Calculated properties

1. orthorhombic MnZr3O in Cmcm: GGA-PBEsol compression modulus 168 GPa
2. orthorhombic AlB2N2P in Imm2: r²SCAN N(E) within ~0.2 eV of EF 0.115 states/eV per atom
3. orthorhombic TaSi in Cmmm: PET-OMat-S (machine-learned potential) formation energy per atom -0.21 eV per atom
4. SnMgSSe, freestanding sheet, +2.25% biaxial strain in its plane: PET-OMat-S (machine-learned potential) strain energy 10.18 meV per atom, mean in-plane stress (σxx + σyy)/2 (negative in compression) 1.919 N/m
5. monoclinic C12H16CdN2O8 in C2/m: rVV10 average volume per atom 9.6 A^3/atom; vs experiment: volume 9.86 Å³/atom (293 K, diffraction)
6. hexagonal NpAlGa in P6/mmm, +3.6% biaxial strain in the (0001) plane: PBEsol+SOC magnetization M 1.08 Bohr magnetons per atom
7. monoclinic K2AgAuS2 in C2/m: DFT-LDA computed Eg (direct) 2.297 eV
8. tetragonal CsZnBi in P4/nmm: DFT-LDA N(E) within ~0.2 eV of EF 0.184 states/eV per atom, modulus of rigidity (Hill average) 10.30 GPa, Hill-averaged Young's modulus 26.53 GPa, elastic tensor component C11 41.49 GPa, elastic tensor component C12 7.52 GPa, elastic tensor component C13 14.39 GPa
9. monoclinic Ce2IrGe in P21/m: rVV10+SOC magnetization M 0.19 Bohr magnetons per atom
10. orthorhombic Pb2ZnS2Se in Cmc21, -1.5% biaxial strain in the (001) plane: r²SCAN maximum distance from Pb to its first-shell neighbors 3.608 angstrom, lattice strain perpendicular to the (001) planes 1.296 %
11. orthorhombic Cu3BrI2 in Imm2: PET-OMAD-S (machine-learned potential) modulus of rigidity (Hill average) 14.70 GPa, Hill-averaged Young's modulus 40.18 GPa, Poisson's ratio (Voigt–Reuss–Hill average) 0.367, aggregate compressional wave velocity VP 3.457 km/s, polycrystalline transverse sound velocity 1.585 km/s, θD from the mean sound velocity 182.3 K
12. trigonal GaBN2 in P3m1, -1% biaxial strain in the (0001) plane: MACE-MPA-0 (machine-learned potential) average volume per atom 8.6 A^3/atom
13. cubic TaRhCoZn in F-43m: HSE N(E) within ~0.2 eV of EF 0.266 states/eV per atom, spin polarization near EF 99.18 %, largest local spin magnetic moment μ_spin 1.528 μ_B
14. tetragonal Y2Cu4As5 in I4/mmm, +0.8% uniaxial strain along [110]: GGA-PBEsol average volume per atom 17.3 A^3/atom
15. rhombohedral BaPb3 in R-3m, +1.6% biaxial strain in the (0001) plane, other dimensions held: optB88-vdW N(E) within ~0.4 eV of EF 0.546 states/eV per atom, strain energy 3.830 meV per atom, average in-plane normal stress (+ tensile, − compressive) 0.972 GPa
16. Co4CuAl3 in Pmmm, at 1.5 GPa: GGA-PBEsol a-axis lattice constant 2.819 angstrom, lattice parameter b 3.951 angstrom, lattice parameter c 7.925 angstrom, ρ 7.154 g/cc, average nearest-neighbour interatomic distance 2.417 angstrom, average distance from the Co site to the atoms in its nearest-neighbour shell 2.488 angstrom
17. triclinic Cu4AlGa3Te8 in P1: PET-OMAD-S+D3(BJ) (machine-learned potential) formation energy per atom -0.08 eV per atom
18. trigonal Fr2TiH6 in P-3m1, on the lattice of Fr2HfH6: PET-MAD-S 1.6+D3(BJ) (machine-learned potential) compression modulus 6 GPa
19. cubic BaGaO3 in Pm-3m: DFT-LDA N(E) within ~0.2 eV of EF 1.100 states/eV per atom, modulus of rigidity (Hill average) 50.05 GPa, Hill-averaged Young's modulus 135.4 GPa, elastic tensor component C11 239.4 GPa, elastic tensor component C12 110.0 GPa, elastic tensor component C44 42.10 GPa
20. orthorhombic C8O4Te2 in Pca21: rVV10 min. optical phonon freq. at Γ (imag. as negative) 23.88 cm⁻¹
21. orthorhombic Y2WCo2 in Immm: GGA-PBEsol average volume per atom 18.1 A^3/atom
22. monoclinic Sr2LuBiO6 in C2/m: revTPSS (remark: doubtful: it includes the strain energy of another functional's geometry) formation energy per atom -2.51 eV per atom
23. HP1-SiS2 in P21/c, -1.2% uniaxial strain along [001]: HSE06+D3 average volume per atom 23.8 A^3/atom; vs experiment: unstrained SiS2 (I-42d): volume 21.34 Å³/atom (diffraction)
24. beta-diplatinum silicide, +3.38% shear strain between [0001] and [1-100]: HSE computed bandgap 0.00 eV
25. trigonal ScGaN2 in P3m1, at 1.5 GPa: GGA-PBEsol static dielectric constant κ 12.8
26. rhombohedral Sb2S3 (antimony trisulfide) in R-3c, at 1.5 GPa: r²SCAN electron band mass 0.27 m_e
27. hexagonal SnGe in P63mc: AM05 (remark: doubtful: it includes the strain energy of another functional's geometry) formation energy per atom 0.04 eV per atom
28. orthorhombic ZrCuAl in Imma, on the lattice of TiCuAl: r²SCAN spin polarization near EF -9.70 %
29. hexagonal W2N3 (ditungsten trinitride) in P63/mmc, +1.2% uniaxial strain along [0001]: r2SCAN+D3(BJ) a-axis lattice constant 2.888 angstrom, lattice parameter c 15.57 angstrom, ρ 12.10 g/cc, average nearest-neighbour interatomic distance 2.045 angstrom, shortest W–neighbor distance in the first coordination shell 2.002 angstrom, maximum distance from W to its first-shell neighbors 2.216 angstrom; vs experiment: unstrained W2N3 (P63/mmc): a = 2.89, c = 15.286 Å
30. orthorhombic Sr2Rh2Pt in Immm: GGA-PBEsol average volume per atom 21.9 A^3/atom
31. CaB2Se4 in Cccm: GGA-PBEsol modulus of rigidity (Hill average) 28.09 GPa, Hill-averaged Young's modulus 69.59 GPa, Poisson's ratio (Voigt–Reuss–Hill average) 0.239, aggregate compressional wave velocity VP 4.314 km/s, polycrystalline transverse sound velocity 2.527 km/s
32. triclinic C11H17NO3 in P1, -0.75% uniaxial strain along [001]: r2SCAN+D3(BJ) (remark: doubtful) electron band mass 4.87 m_e